DFT results

HSE06 run on β-CuCNS (space group R3m, no. 160), -3% equibiaxial strain in (101̄0) finished: lattice constant c = 15.93 Å, density = 2.869 g/cm3, mean NN distance = 1.467 Å, minimum first-shell distance around C = 1.158 Å, largest C–ligand distance in the first coordination shell = 1.158 Å; vs lab value: unstrained CuCNS (3-layer polytype, R3m): a = 3.857, c = 16.449 Å (powder X-ray diffraction); unstrained CuCNS (phase not stated): density = 2843 kg/m³, or 2.843 g/cm³ (298 K)